RuAl2 (I4/mmm, #139), (100) surface, t_film = 6.3 Å | TPSS | work function Φ: 4.20 eV
NiAl3 (R-3m, #166), (11-20) surface, t_film = 5.7 Å | GGA-PBEsol | work function Φ: 4.08 eV
6R-TaSe2 (R3m, #160), atomically thin sheet, number of layers: 4 | PBE+D3(BJ) (remark: doubtful) | work function Φ: 5.37 eV [lab value: TaSe2 (P63/mmc): work function 5.5 eV (film, 4 layers, in-situ ultraviolet photoemission)]
NiAs-type PtSn (P63/mmc), (10-10) surface, 7.1 Å film | WC | work function Φ: 4.36 eV
β-LiAl (Fd-3m, #227), (110) surface, t_film = 6.7 Å | GGA-PBEsol | work function Φ: 4.09 eV
omega-Ti, (11-20) surface, t_film = 11.3 Å | GGA-PBE | work function Φ: 4.42 eV [lab value: Ti (P63/mmc): work function 4.1 eV (photoelectric)]
TiNiSi2, (100) film, about 8 Å thick (on the ordered crystal's own axes), with Hf for the outermost Ti | RPBE | work function Φ: 3.96 eV
rocksalt NbC, (001) surface, t_film = 9.0 Å | GGA-PBEsol | work function Φ: 3.72 eV [lab value: NbC (Fm-3m): work function 3.8 eV]